compound  space group  system  theory  remark  result  measured
Cu5S  C2/m  -  optB86b-vdW  doubtful: it includes the strain energy of another functional's geometry  formation enthalpy 0.0 eV/atom  -
intermetallic Mg3Pt2Sn2  R-3m, no. 166  -  rSCAN  doubtful: it includes the strain energy of another functional's geometry  formation enthalpy -0.6 eV/atom  -
intermetallic Gd4PtHg2Ga  Pmmm, no. 47  under uniaxial strain of -1.5% in the [010] direction  HISS  -  total magnetic moment per atom 3.7 μ_B/atom  -
CaRhO6Br  P312, no. 149  -  EV93  doubtful  mean electronic dielectric constant ε∞ 9.434; mean long-wavelength refractive index 3.071  -
NiWO4  P2/c  -  HSEsol  -  theoretical VBM–CBM gap 3.2 eV  band gap 3.0 eV (monoclinic wolframite, powder, 300 K, optical absorption)
NbTiMoS6 (niobium titanium molybdenum sulfide)  P3m1, no. 156  ε_biax = -2% in the (0001) plane  GFN1-xTB (tight binding)  doubtful: it relaxed to a cell whose proportions differ from the given one's by over 8%  DOS near EF (about ±0.2 eV) 0.659 states/eV per atom; strain energy Es 6.973 meV atom⁻¹; average in-plane stress (tensile positive) -3.723 GPa  -
Lu2GeSe  R-3m  on the lattice of Lu2SiSe  hybrid DFT (HSE06)  -  elastic tensor component C33 132.2 GPa; elastic tensor component C44 61.77 GPa; νH 0.218; isotropic aggregate VP 3.994 km/s; S-wave velocity of the polycrystalline material 2.398 km/s; θD^el 276.2 K  -
vanadium disulfide  P63mc, no. 186  -  BEEF-vdW  -  formation enthalpy -0.9 eV/atom  -
Sr2AuP (strontium gold phosphide)  R3m, no. 160  at the lattice parameters of Ba2AuP  DFT (r2SCAN)  doubtful  hole eff. mass (directional harmonic avg.) 1.667 m_0  -
Zr2Ta2C3 (zirconium tantalum carbide)  C2/m, no. 12  -  SevenNet-0 (machine-learned potential)  -  cell volume per atom 14 A^3/atom  -
intermetallic Mn3Fe2Pd  P3m1, no. 156  -  WC  not the ground state  total magnetic moment per atom 2.7 μ_B/atom  -
Ti5Al2C3  R-3m  +2% uniaxial strain along [11-20]  vdW-DF-cx  -  DOS near EF (about ±0.2 eV) 0.347 states/eV per atom  -
SrFeSb2O6  R3, no. 146  at the lattice parameters of CaFeSb2O6  DFT-PBEsol  -  avg. NN distance rNN 2.076 Å; average distance from the Sr site to its 6 nearest neighbors 2.523 Å  -
Fe4S5  Cmcm  -  hybrid DFT (HSE06)  doubtful: it includes the strain energy of another functional's geometry  formation enthalpy -0.1 eV/atom  -
Zr3CdC (zirconium cadmium carbide)  Cmcm, no. 63  -  DFT (r2SCAN)  -  DOS near EF (about ±0.2 eV) 0.658 states/eV per atom  -
BaPd2P2 (barium palladium phosphide)  C2/m, no. 12  3 GPa  DFT (r2SCAN)  -  mass per unit volume 7.224 g/cm³; avg. NN distance rNN 2.636 Å; average distance from the P site to its first coordination shell 2.498 Å  -
intermetallic VRuNiPt  Pmmm, no. 47  -  AM05  -  DOS near EF (about ±0.2 eV) 0.951 states/eV per atom; avg. Fermi velocity vF 2.709 10⁵ m/s  -
intermetallic CuAg3  Pm-3m, no. 221  -  DFT-PBEsol  -  formation enthalpy 0.1 eV/atom  -
Sn3PtS7Te  R3m  +2% uniaxial strain along [0001]  DFT-PBEsol  -  theoretical VBM–CBM gap 0.4 eV  -
Na2SiSe3  P21/c, no. 14  -  DFT-PBEsol  -  hole eff. mass (directional harmonic avg.) 1.783 m_0  -
CaGeCl4  C2/m, no. 12  -  DFT (LDA)  doubtful: it includes the strain energy of another functional's geometry  formation enthalpy -1.8 eV/atom  -
Rb3NiH6 (rubidium nickel hydride)  Fm-3m, no. 225  -  DFT (r2SCAN)  -  cell volume per atom 16 A^3/atom  -
C7H5NS5  P-1, no. 2  under uniaxial strain of -1.5% in the [100] direction, other dimensions fixed  HISS  -  theoretical Eg^dir 2.075 eV; hole eff. mass (directional harmonic avg.) 1.322 m_0  -
ordered In1.75Al0.25NP  P3m1, no. 156  -  DFT-PBEsol  -  formation enthalpy 0.0 eV/atom  -